Calculated properties

BeZn2Te3 (beryllium zinc telluride) (Cc) / DFT (PBEsol) / mean atomic volume 26 Å3/atom
AlSiTe (R-3m), +4.5% shear strain between [1-100] and [0001] / r2SCAN+rVV10 (remark: without LO-TO splitting) / ω_max(Γ) 488 cm^-1
SnAlSe (P4/nmm) / r2SCAN meta-GGA (remark: doubtful: it relaxed to a cell whose proportions differ from the given one's by over 8%) / computed bandgap energy 0.0 eV
TiCrNiAl (F-43m), +2.4% uniaxial strain along [001] / DFT-LDA / density of states N(E) averaged over approximately E_F ± 0.2 eV 1.741 states/eV per atom / mean magnitude of the group velocity on the Fermi surface 1.556 10⁵ m/s / spin polarisation in the vicinity of the Fermi level -52.16 % / largest on-site spin moment 2.527 Bohr magnetons
Sc3N2 (scandium nitride) (C2/m) / HSE06 hybrid DFT / mean atomic volume 14 Å3/atom
intermetallic MgSc2Hf (P4/mmm) / vdW-DF3-opt2 / mean atomic volume 23 Å3/atom
ordered AlP0.25As0.5Sb0.25 (P-42m) / PET-OMat-S (machine-learned potential) (remark: without LO-TO splitting) / ω_max(Γ) 379 cm^-1
IrRhPt10 (I4/mmm), at 4.5 GPa / LDA (VWN) / density of states N(E) averaged over approximately E_F ± 0.4 eV 1.456 states/eV per atom
CaGe4O9 (C2), +1% biaxial strain in the (010) plane, other dimensions held / DFT (PBEsol) / computed minimum direct band gap 3.093 eV
intermetallic SrCaPt2Ga (C2) / DFT-LDA / density of states N(E) averaged over approximately E_F ± 0.4 eV 0.427 states/eV per atom
K3RbGe2As4 (Cm), +2% uniaxial strain along [100] / r2SCAN meta-GGA (remark: doubtful) / average high-frequency dielectric constant 6.013 / static refractive index n(0) averaged over directions 2.452
SnO2 (Pbca), +1.5% biaxial strain in the (001) plane / HSE06 hybrid DFT / lowest optical phonon frequency at Γ (imaginary shown as negative) 50.73 cm^-1
ordered TiIn0.2Al0.8 (P4/mmm) / vdW-DF3-opt2 / density of states N(E) averaged over approximately E_F ± 0.2 eV 0.862 states/eV per atom
intermetallic CaZr2Co2 (I4/mmm) / PET-OMat-S (machine-learned potential) / elastic stiffness coefficient c44 27.81 GPa / Voigt-Reuss-Hill Poisson ratio ν_VRH 0.340 / aggregate compressional wave velocity V_P 4.742 km/s / isotropic aggregate V_S 2.334 km/s / Debye temperature from elastic constants 286.7 K
Ag2ScInS4 (I-4) / r2SCAN meta-GGA (remark: without LO-TO splitting) / ω_max(Γ) 349 cm^-1
cubic BAs (F-43m), [001] axis strained uniaxially by -1.5% / PET-MAD-S 1.6 (machine-learned potential) / mean atomic volume 14 Å3/atom; vs experiment: unstrained BAs (F-43m): volume 13.63 Å³/atom (diffraction)
CsCl-type PdAl / CHGNet 0.3.0 (machine-learned potential) / mean atomic volume 15 Å3/atom
intermetallic SrMgScPt2 (I-4m2) / DFT (PBEsol) / density of states N(E) averaged over approximately E_F ± 0.2 eV 0.442 states/eV per atom / Voigt–Reuss–Hill shear modulus 29.51 GPa / isotropic Young's modulus in the Voigt–Reuss–Hill (VRH) scheme 79.14 GPa / elastic stiffness coefficient c11 106.5 GPa / elastic stiffness coefficient c12 62.27 GPa / elastic stiffness coefficient c13 69.15 GPa
BSiSbN4 (R3) / DFT (PBEsol) / E_form -0.4 eV/atom
intermetallic IrCo2Al2Ga (I4/mmm) / DFT (PBEsol) / bulk modulus B 211 GPa
LiCuSc2S4 (lithium copper scandium sulfide) (I-42m), using the LiCuSc2Se4 cell parameters / optB88-vdW (remark: without LO-TO splitting) / ω_max(Γ) 298 cm^-1
intermetallic IrPd7 (Fm-3m) / PET-MAD-S 1.6 (machine-learned potential) / bulk modulus B 209 GPa
Al5N3P2 (R-3m) / HSE06 hybrid DFT / mean atomic volume 11 Å3/atom
NaTlFe2Se4 (sodium thallium iron selenide) (C2) / HSE06 hybrid DFT / magnetization M 0.0 Bohr magnetons per atom
AgPdAu6 (I4/mmm) / MS0 / E_form -0.1 eV/atom
ordered BeZn0.5Cd0.5S2 (Pm) / DFT (PBEsol) / effective mass of electrons 0.32 m₀
NiAlAs (nickel aluminum arsenide) (F-43m) / PET-OMat-S (machine-learned potential) / Voigt–Reuss–Hill shear modulus 31.25 GPa / isotropic Young's modulus in the Voigt–Reuss–Hill (VRH) scheme 86.05 GPa / elastic stiffness coefficient c11 151.2 GPa / elastic stiffness coefficient c12 98.74 GPa / elastic stiffness coefficient c44 35.15 GPa / Voigt-Reuss-Hill Poisson ratio ν_VRH 0.377
MgNiP (magnesium nickel phosphide) (P4/nmm) / HSE06 hybrid DFT (remark: without LO-TO splitting) / ω_max(Γ) 356 cm^-1
AgSO4 (P-1), ε_biax = -3% in the (010) plane / PET-OMAD-S (machine-learned potential) / mean atomic volume 14 Å3/atom
NiO (nickel oxide) (P42/mmc) / rev-vdW-DF2 (remark: without LO-TO splitting) / ω_max(Γ) 658 cm^-1; vs experiment: NiO (R-3m): highest zone-centre phonon 398.6 cm⁻¹ (295 K, infrared reflectivity)
intermetallic ScZrMo4 (F-43m) / DFT (PBEsol) / electrical resistivity at 300 K 18 uOhm cm
Fr2ScInI6 (francium scandium indium iodide) (Fm-3m), using the Fr2YInI6 cell parameters / HSE06 hybrid DFT / computed bandgap energy 3.2 eV